DFT results

Mg₃IrO₆ (R-3) by PBEsol+DMFT at 600 K, paramagnetic => DMFT local moment μ_loc (instantaneous) 2.386 μ_B, long-lived local magnetic moment (DMFT) 2.00 μ_B, band gap of the paramagnetic state from DMFT 0.6 eV
hexagonal MnScO₃ by r2SCAN+DMFT at 600 K, paramagnetic => DMFT local moment μ_loc (instantaneous) 3.916 μ_B, long-lived local magnetic moment (DMFT) 3.83 μ_B, band gap of the paramagnetic state from DMFT 1.9 eV
α-Sr₂CrO₄ by r2SCAN+DMFT at 600 K, paramagnetic => DMFT local moment μ_loc (instantaneous) 2.311 μ_B, long-lived local magnetic moment (DMFT) 1.83 μ_B, band gap of the paramagnetic state from DMFT 0.0 eV; vs expt.: Sr2CrO4 (I4/mmm): band gap = 0.3 eV (film, in-plane optical conductivity)
scheelite-type potassium perruthenate by PBEsol+DMFT at 600 K, paramagnetic => DMFT local moment μ_loc (instantaneous) 1.721 μ_B, long-lived local magnetic moment (DMFT) 0.56 μ_B, band gap of the paramagnetic state from DMFT 0.0 eV
Ca₆NbO₈ (Fm-3m) by PBEsol+DMFT at 600 K, paramagnetic => DMFT local moment μ_loc (instantaneous) 1.476 μ_B, long-lived local magnetic moment (DMFT) 0.87 μ_B, band gap of the paramagnetic state from DMFT 0.5 eV
BiNiO3 (P21/c) by PBEsol+DMFT at 600 K, paramagnetic => DMFT local moment μ_loc (instantaneous) 1.769 μ_B, long-lived local magnetic moment (DMFT) 1.64 μ_B, band gap of the paramagnetic state from DMFT 0.6 eV; vs expt.: BiNiO3 (triclinic distorted perovskite, P-1): band gap = 1.1 eV (powder, soft X-ray emission and absorption)
Sr₂HfRuO₆ (I4/m) by PBEsol+DMFT at 600 K, paramagnetic => DMFT local moment μ_loc (instantaneous) 2.055 μ_B, long-lived local magnetic moment (DMFT) 1.71 μ_B, band gap of the paramagnetic state from DMFT 0.5 eV
BaRuO₄ (P2₁/c) by PBEsol+DMFT at 600 K, paramagnetic => DMFT local moment μ_loc (instantaneous) 1.969 μ_B, long-lived local magnetic moment (DMFT) 1.30 μ_B, band gap of the paramagnetic state from DMFT 0.5 eV
perovskite CaRhO₃ (Pnma) by r2SCAN+DMFT at 600 K, paramagnetic => DMFT local moment μ_loc (instantaneous) 1.385 μ_B, long-lived local magnetic moment (DMFT) 0.49 μ_B, band gap of the paramagnetic state from DMFT 0.0 eV
Cu₃Nb₂O₈ (P-1) by r2SCAN+DMFT at 600 K, paramagnetic => DMFT local moment μ_loc (instantaneous) 0.943 μ_B, long-lived local magnetic moment (DMFT) 0.86 μ_B
NiCrO4 (Cmcm) by PBEsol+DMFT at 600 K, paramagnetic => DMFT local moment μ_loc (instantaneous) 1.851 μ_B, long-lived local magnetic moment (DMFT) 1.77 μ_B, band gap of the paramagnetic state from DMFT 1.8 eV
CaNi₄O₈ (R-3m) by PBEsol+DMFT at 600 K, paramagnetic => DMFT local moment μ_loc (instantaneous) 1.845 μ_B, long-lived local magnetic moment (DMFT) 1.78 μ_B, band gap of the paramagnetic state from DMFT 0.8 eV